Calculated properties

r²SCAN+U gives stibivanite-2M (VSb2O5) a volume of 16 Å³ per atom. In the lab, VSb2O5 (C2/c) shows a volume of 14.76 Å³/atom (diffraction).
r2SCAN predicts that PtNaAs (space group P6_3/mcm, hexagonal) has a volume of 22 Å³ per atom.
r²SCAN+rVV10 gives Zr3LuTlS8 (space group R-3m, rhombohedral) a volume of 28 Å³ per atom.
HSE06 predicts that CaLi2Ge (space group Pmmn, orthorhombic) has a volume of 21 Å³ per atom.
r2SCAN predicts that AlMoB MAB phase has a volume of 12 Å³ per atom. Experiment gives it a volume of 11.61 Å³/atom (diffraction).
r2SCAN gives Li2AuCl (space group R-3m) a volume of 18 Å³ per atom.
r²SCAN+D4 predicts that YCl3 (space group R-3, rhombohedral) has a volume of 31 Å³ per atom. When YCl3 (C2/m) is measured, the volume is 31.05 Å³/atom (diffraction).
r2SCAN predicts that LaSbF8 (space group Cccm, orthorhombic) has a volume of 18 Å³ per atom.
PBE gives PbHfF6 (space group R-3) a volume of 15 Å³ per atom.
r²SCAN+U predicts that AlFeMnO4 (space group Imma, orthorhombic) has a volume of 10 Å³ per atom.
r²SCAN+rVV10 predicts that PtGeTe (space group Pmn2_1, orthorhombic) has a volume of 21 Å³ per atom.
r2SCAN predicts that Mn4Cu5F18 (space group P2_1/c, monoclinic) has a volume of 12 Å³ per atom.